Simulation summary

orthorhombic LaIrAuAl$_{5}$ in Imm2
functional: r²SCAN
small-sphere absorption in water over the 400–700 nm range: 15 μm²/μm³
small-sphere absorption in water over the 700–1350 nm range: 5.3 μm²/μm³

orthorhombic VMoB$_{3}$ in Cmcm
functional: r²SCAN
lightness (L*): 79
colour parameter a*: 3
b* (CIELAB color): 9
C*$_{ab}$: 9

trigonal KLiNpBr$_{6}$ in P$\bar{3}$1c
functional: r²SCAN+U
barycentre of the filled part of the Br 4p band referenced to the valence band edge E$_{v}$: -1.16 eV

K2ZrSi3O9·H2O in P212121
functional: r²SCAN
occupation n_3p per Si atom: 0.9
barycentre of the filled part of the Si 3p band referenced to the valence band edge E$_{v}$: -3.89 eV
occupation n_2p per O atom: 5.1
barycentre of the filled part of the O 2p band referenced to the valence band edge E$_{v}$: -2.17 eV

orthorhombic ScTi$_{3}$N$_{4}$ in Cmmm
functional: r²SCAN
ω$_{p}$: 5.97 eV
r.m.s. Fermi speed: 5.93 ×10⁵ m/s
product of resistivity and mean free path: 8.60 ×10⁻¹⁶ Ω m²
minimum unscreened plasma frequency: 5.92 eV
ω$_{p}$,max: 6.03 eV
ρλ along the most favorable axis: 8.47 ×10⁻¹⁶ Ω m²
expt.: Ti0.75Sc0.25N (alloy, Fm-3m): plasma energy = 6.7 eV (film, spectroscopic ellipsometry)

monoclinic SrHfS$_{3}$ in C2/m
functional: r²SCAN
electron effective mass along b: 0.35 m0
electron effective mass at 2° from the normal to the ab plane: 1.2 m0
conduction-band effective mass at 2° from the a axis: 6.4 m0

monoclinic KCrSnSe$_{4}$ in Pm
functional: HSE
theoretical E$_{g}$: 1.10 eV

tetragonal MoCoNi$_{2}$ in I$\bar{4}$m2
functional: r²SCAN
heat of formation: 0.03 eV atom⁻¹

YNi2Sn2 in C2/m
functional: r²SCAN
occupation n_5p per Sn atom: 3.0
occupied Sn 5p band centre relative to E$_{F}$: -3.25 eV

Cs2PdI2Br4 in I4/mmm
functional: r²SCAN+rVV10 shifted to the HSE06 gap
photon energy at which the direct absorption coefficient reaches 10 μm⁻¹: 1.64 eV
ideal solar conversion efficiency of a 0.5 micron thick PV cell without phonon-assisted absorption: 22.8 %

monoclinic CsRbNpS$_{3}$ in C2/c
functional: r²SCAN+rVV10 shifted to the HSE06 gap
theoretical onset energy in excess of the band gap E$_{g}$: 0.17 eV
photon energy at which the direct absorption coefficient reaches 10 μm⁻¹: 2.43 eV
direct optical absorption coefficient α at λ = 589 nm: 0.00 per μm
ideal solar conversion efficiency of a 0.5 micron thick PV cell without phonon-assisted absorption: 14.5 %

tetragonal GdTc$_{2}$P$_{2}$ in I4/mmm
functional: r²SCAN
magnetisation μ$_{0M}$: 1.01 T
spin polarisation at the Fermi level: -4 %

Sc4MgSb5 in Immm
functional: r²SCAN+rVV10
occupation n_3d per Sc atom: 1.8
occupied Sc 3d band centre relative to E$_{F}$: -1.81 eV
occupation n_5s per Sb atom: 1.7
occupied Sb 5s band centre relative to E$_{F}$: -8.92 eV
occupation n_5p per Sb atom: 4.1
occupied Sb 5p band centre relative to E$_{F}$: -2.06 eV

C8H24Cl4N2Pd in P42/mnm
functional: r²SCAN+rVV10
distance to the convex hull: 102 meV/atom
E$_{coh}$: 3.82 eV atom⁻¹
D$_{calc}$: 1.61 g/cm3

hexagonal Zr$_{6}$ZnAs$_{2}$ in P$\bar{6}$2m
functional: r²SCAN
shear modulus: 70.6 GPa
elastic modulus (E): 178 GPa
Poisson's ratio: 0.26
D$_{calc}$: 7.01 g/cm3
hydrostatic bulk modulus: 124 GPa
universal elastic anisotropy index: 0.13

orthorhombic Rb$_{5}$LaO$_{4}$ in Pmmn
functional: r²SCAN+rVV10
distance to the convex hull: 28 meV/atom
E$_{coh}$: 3.78 eV atom⁻¹
D$_{calc}$: 4.05 g/cm3

monoclinic BaAl$_{3}$Ge$_{2}$ in C2/m
functional: r²SCAN
average QTAIM charge of Ba: 1.27 e
average QTAIM charge of Al: 1.00 e
average QTAIM charge of Ge: -2.14 e

triclinic C$_{14}$H$_{32}$B$_{2}$CoO$_{18}$ in P$\bar{1}$
functional: r²SCAN+rVV10
m*$_{DOS}$ (electrons): 11 m0
effective DOS N$_{c}$ (T = 300 K): 8.6e+20 cm⁻³
gap to the next-higher conduction band in the same spin channel: 0.01 eV
spin splitting between the conduction band edges: 0.03 eV
density-of-states mass m$_{d}$* for holes: 16 m0
VB effective density of states at 300 K: 1.6e+21 cm⁻³

monoclinic La$_{6}$SbSe$_{2}$S$_{3}$ in C2/m
functional: r²SCAN+rVV10
EFG V$_{zz}$ (Sb): -1.18 ×10²¹ V/m²
EFG asymmetry (Sb): 0.84
Sb NQCC (absolute value): 15.5 MHz
highest Sb NQR frequency: 4.21 MHz
EFG V$_{zz}$ (Se): -1.32 ×10²¹ V/m²
EFG asymmetry (Se): 0.72

hexagonal UAuSn in P6$_{3}$/mmc
functional: r²SCAN
EFG V$_{zz}$ (Sn): -3.51 ×10²¹ V/m²
EFG asymmetry (Sn): 0.36

cubic Mg$_{6}$Sb$_{2}$PN in Fm$\bar{3}$m
functional: r²SCAN shifted to the HSE06 gap
static refractive index n(0): 3.47
high-frequency dielectric constant: 12.1
589 nm refractive index: 4.18
photon energy at which the direct absorption coefficient reaches 1 μm⁻¹: 1.24 eV
theoretical onset energy in excess of the band gap E$_{g}$: 0.02 eV
photon energy at which the direct absorption coefficient reaches 10 μm⁻¹: 2.19 eV

RbBa2Nb3O10 in P4/mmm
functional: r²SCAN
m*$_{DOS}$ (electrons): 0.88 m0
effective DOS N$_{c}$ (T = 300 K): 2.1e+19 cm⁻³
energy difference between the first and second conduction bands: 0.50 eV
effective mass of holes: 2.1 m0
density-of-states mass m$_{d}$* for holes: 3.9 m0
VB effective density of states at 300 K: 1.9e+20 cm⁻³

triclinic RbTaSiS$_{5}$ in P$\bar{1}$
functional: r²SCAN+rVV10 shifted to the HSE06 gap
theoretical onset energy in excess of the band gap E$_{g}$: 0.01 eV
photon energy at which the direct absorption coefficient reaches 10 μm⁻¹: 1.82 eV
direct optical absorption coefficient α at λ = 589 nm: 14 per μm
ideal solar conversion efficiency of a 0.5 micron thick PV cell without phonon-assisted absorption: 30.5 %

HfRhIrGa in I-4m2
functional: r²SCAN
imaginary part of the interband dielectric function at 0.5 eV: 9.9
imaginary part of the interband dielectric function at 0.75 eV: 10
imaginary part of the interband dielectric function at 1 eV: 11
imaginary part of the interband dielectric function at 1.25 eV: 12
imaginary part of the interband dielectric function at 1.5 eV: 12
imaginary part of the interband dielectric function at 2 eV: 17